C16 Zr2Ni (I4/mcm), on the lattice of Zr2Si by PBE => electronic DOS in a window of about ±0.2 eV centered on the Fermi energy 1.183 states/eV per atom
PtAl5 (P4/mmm) by WC => electronic DOS in a window of about ±0.2 eV centered on the Fermi energy 0.393 states/eV per atom
purple plague (gold dialuminide) by RPBE+D3 => electronic DOS in a window of about ±0.2 eV centered on the Fermi energy 0.302 states/eV per atom, mean Fermi speed 10.95 10⁵ m/s
fcc iridium (Fm-3m), P = 10 GPa by rev-vdW-DF2 => electronic DOS in a window of about ±0.2 eV centered on the Fermi energy 0.905 states/eV per atom, mean Fermi speed 7.960 10⁵ m/s, isotropically averaged Drude plasma energy 10.74 eV, (ρλ)_avg over directions 3.659 10⁻¹⁶ Ω m² [expt.: Ir (Fm-3m): product of resistivity and mean free path = 3.8 10⁻¹⁶ Ω m² (film, 295 K, by Fuchs' model, Fuchs-Sondheimer fit of resistivity against thickness)]
B1 titanium(IV) carbide, -1.2% equibiaxial strain in (001) by PBEsol => electronic DOS in a window of about ±0.2 eV centered on the Fermi energy 0.148 states/eV per atom, isotropically averaged Drude plasma energy 3.637 eV, in-plane Drude plasma frequency 3.647 eV, Drude plasma frequency for light polarized along c 3.618 eV, (ρλ)_avg over directions 23.11 10⁻¹⁶ Ω m², ρλ figure of merit for basal-plane transport 23.17 10⁻¹⁶ Ω m²
B19 WIr (Pmma), -0.75% equibiaxial strain in (001) by PBE => electronic DOS in a window of about ±0.2 eV centered on the Fermi energy 0.631 states/eV per atom, mean Fermi speed 5.666 10⁵ m/s, energy relative to the unstrained structure 3.932 meV atom⁻¹, average in-plane stress (tensile positive) -5.535 GPa
Ag (metallic silver) (Fm-3m) by SCC-DFTB (tight binding) => electronic DOS in a window of about ±0.2 eV centered on the Fermi energy 0.337 states/eV per atom, mean Fermi speed 11.67 10⁵ m/s
CaPb3 (Pm-3m) by PBE+D3(BJ) (remark: doubtful) => electronic DOS in a window of about ±0.2 eV centered on the Fermi energy 0.375 states/eV per atom, mean Fermi speed 5.521 10⁵ m/s
rock-salt ScN (Fm-3m), +2.4% uniaxial strain along [110], other dimensions held by WC => electronic DOS in a window of about ±0.2 eV centered on the Fermi energy 0.027 states/eV per atom
Nb2CS MAX phase by r2SCAN => electronic DOS in a window of about ±0.2 eV centered on the Fermi energy 0.427 states/eV per atom
SiOs (Pm-3m) by AM05 => electronic DOS in a window of about ±0.2 eV centered on the Fermi energy 0.125 states/eV per atom, modulus of rigidity (Hill average) 151.6 GPa, isotropic Young's modulus in the Voigt–Reuss–Hill (VRH) scheme 393.8 GPa, single-crystal elastic constant C11 641.6 GPa, single-crystal elastic constant C12 168.1 GPa, single-crystal elastic constant C44 111.6 GPa
C54-titanium disilicide, P = 12 GPa by WC => electronic DOS in a window of about ±0.2 eV centered on the Fermi energy 0.348 states/eV per atom
YNi2B2C (yttrium nickel borocarbide) (I4/mmm) by r2SCAN => electronic DOS in a window of about ±0.2 eV centered on the Fermi energy 0.465 states/eV per atom, isotropically averaged Drude plasma energy 4.760 eV, in-plane Drude plasma frequency 4.940 eV, Drude plasma frequency for light polarized along c 4.378 eV, (ρλ)_avg over directions 9.554 10⁻¹⁶ Ω m², ρλ figure of merit for basal-plane transport 8.823 10⁻¹⁶ Ω m² [expt.: plasma energy = 4.25 eV (reflectance and EELS), plasma energy = 4.25 eV (by reflectance and electron energy loss)]
Sc3AgN (Pm-3m), on the lattice of Sc3InN by PBEsol => electronic DOS in a window of about ±0.2 eV centered on the Fermi energy 1.469 states/eV per atom, isotropically averaged Drude plasma energy 2.146 eV, (ρλ)_avg over directions 11.74 10⁻¹⁶ Ω m²
Cu2Al3 (P-3m1), +1% biaxial strain in the (0001) plane by PBE => electronic DOS in a window of about ±0.2 eV centered on the Fermi energy 0.260 states/eV per atom
CsCl-type ruthenium monosilicide (Pm-3m) by vdW-DF-cx => electronic DOS in a window of about ±0.2 eV centered on the Fermi energy 0.119 states/eV per atom, isotropically averaged Drude plasma energy 5.632 eV, (ρλ)_avg over directions 17.63 10⁻¹⁶ Ω m²
TaVMoC2 (R3m) by r2SCAN => electronic DOS in a window of about ±0.2 eV centered on the Fermi energy 0.616 states/eV per atom, isotropically averaged Drude plasma energy 5.656 eV, in-plane Drude plasma frequency 5.337 eV, Drude plasma frequency for light polarized along c 6.245 eV, (ρλ)_avg over directions 7.909 10⁻¹⁶ Ω m², ρλ figure of merit for basal-plane transport 8.500 10⁻¹⁶ Ω m²
SrAl4 (I4/mmm), constrained to the SrGa4 lattice by PBEsol => electronic DOS in a window of about ±0.2 eV centered on the Fermi energy 0.261 states/eV per atom, isotropically averaged Drude plasma energy 4.294 eV, in-plane Drude plasma frequency 4.938 eV, Drude plasma frequency for light polarized along c 2.559 eV, (ρλ)_avg over directions 21.35 10⁻¹⁶ Ω m², ρλ figure of merit for basal-plane transport 16.71 10⁻¹⁶ Ω m²
LaSe (lanthanum monoselenide) (Fm-3m), constrained to the LaSb lattice by LDA => electronic DOS in a window of about ±0.2 eV centered on the Fermi energy 0.640 states/eV per atom, mean Fermi speed 6.986 10⁵ m/s, modulus of rigidity (Hill average) 17.72 GPa, isotropic Young's modulus in the Voigt–Reuss–Hill (VRH) scheme 43.83 GPa, single-crystal elastic constant C11 66.79 GPa, single-crystal elastic constant C12 8.25 GPa
Ta3HfC4 (P4/mmm) by revPBE => electronic DOS in a window of about ±0.2 eV centered on the Fermi energy 0.307 states/eV per atom
K (Im-3m), -1% uniaxial strain along [110] by PBEsol => electronic DOS in a window of about ±0.2 eV centered on the Fermi energy 0.741 states/eV per atom, mean Fermi speed 8.332 10⁵ m/s, isotropically averaged Drude plasma energy 4.212 eV, (ρλ)_avg over directions 21.93 10⁻¹⁶ Ω m², energy relative to the unstrained structure -1.107 meV atom⁻¹, uniaxial stress σ (positive in tension) 0.092 GPa [expt.: unstrained K (Im-3m): plasma energy = 3.84 eV (300 K, extrapolated from infrared, Drude fit from infrared)]
HfRuPtSi2 (I-4m2) by r2SCAN => electronic DOS in a window of about ±0.2 eV centered on the Fermi energy 0.334 states/eV per atom, modulus of rigidity (Hill average) 96.56 GPa, isotropic Young's modulus in the Voigt–Reuss–Hill (VRH) scheme 251.7 GPa, single-crystal elastic constant C11 329.3 GPa, single-crystal elastic constant C12 161.4 GPa, single-crystal elastic constant C13 140.1 GPa
fluorite-type PtAl2 (Fm-3m), +0.8% biaxial strain in the (110) plane by WC => electronic DOS in a window of about ±0.2 eV centered on the Fermi energy 0.393 states/eV per atom, mean Fermi speed 9.863 10⁵ m/s
ordered W0.25Mo0.75N (P-6m2) by PBEsol => electronic DOS in a window of about ±0.2 eV centered on the Fermi energy 0.359 states/eV per atom, modulus of rigidity (Hill average) 238.4 GPa, isotropic Young's modulus in the Voigt–Reuss–Hill (VRH) scheme 592.6 GPa, single-crystal elastic constant C11 666.8 GPa, single-crystal elastic constant C12 226.3 GPa, single-crystal elastic constant C13 219.6 GPa